{"compound": "Rh2MnO4(310) slab", "space_group": "Fd-3m, no. 227", "method": "r2SCAN+U", "surface energy γ [J/m^2]": 1.81}
{"compound": "PbGe3Se4", "space_group": "Pm, no. 6", "system": "neutral Ge vacancy, under germanium-rich conditions", "method": "r2SCAN+rVV10", "defect formation energy [eV]": 0.88}
{"compound": "α-mercury(II) sulfide", "system": "Sb replacing S", "method": "the study of a defect (r2SCAN+rVV10, against HSE06's band edges)", "formation energy of the defect with the Fermi level at mid-gap, under growth conditions that favour it [eV]": 1.15}
{"compound": "AlCo3Si5(11-1) slab", "space_group": "C2/c, no. 15", "system": "spin polarization neglected", "method": "r2SCAN", "surface energy γ [J/m^2]": 1.94}
{"compound": "BaSi2O5", "space_group": "Pnma", "method": "r2SCAN", "computed smallest direct gap [eV]": 5.67}
{"compound": "NaIn5Te8", "space_group": "P-42m", "method": "r2SCAN+rVV10", "crystallographic density Dx [g/cm^3]": 5.21, "cohesive energy (E_coh) [eV atom⁻¹]": 2.95}
{"compound": "V4AgO10", "space_group": "Cm, no. 8", "method": "r2SCAN", "volume [A^3/atom]": 12.4}
{"compound": "RuNb2B2(101) slab", "space_group": "P4/mnc, no. 128", "method": "r2SCAN", "work function φ [eV]": 4.41}
{"compound": "In3Sr5", "space_group": "I4/mcm, no. 140", "method": "r2SCAN", "volume [A^3/atom]": 39.7, "experiment": "volume = 39.25 Å³/atom (diffraction)"}
{"compound": "La2GaN3", "space_group": "C2/c", "method": "r2SCAN", "heat of formation [eV atom⁻¹]": -1.26}
{"compound": "SnIn2ZnO6", "space_group": "R3, no. 146", "method": "r2SCAN+rVV10", "modulus of rigidity [GPa]": 64, "Young's modulus E [GPa]": 171}
{"compound": "monoclinic aluminum orthoniobate", "system": "Pd replacing Al", "method": "the study of a defect (r2SCAN, against HSE06's band edges)", "formation energy of the defect with the Fermi level at mid-gap, under growth conditions that favour it [eV]": 1.48}
{"compound": "VTiO3(0001) slab", "space_group": "R-3, no. 148", "system": "sites: 1", "method": "the study of adsorption in the RPA (on RPBE's orbitals and r2SCAN's structures)", "RPA adsorption energy of H [eV]": -0.22, "RPA adsorption energy of N [eV]": 0.05, "RPA adsorption energy of H relative to that of N [eV]": -0.28}
{"compound": "tristrontium diarsenate (Sr3(AsO4)2)", "space_group": "R-3m, no. 166", "method": "r2SCAN+rVV10", "net magnetization [μ_B/atom]": 0.00}
{"compound": "manganese tungsten oxide (MnWO4)", "space_group": "P2/c, no. 13", "system": "(010) facet", "method": "r2SCAN+U+rVV10", "valence band maximum below the vacuum level [eV]": 5.98}
{"compound": "Sn3NiZr5(10-10) slab", "space_group": "P6_3/mcm, no. 193", "system": "spin polarization neglected", "method": "r2SCAN", "surface energy γ [J/m^2]": 1.39}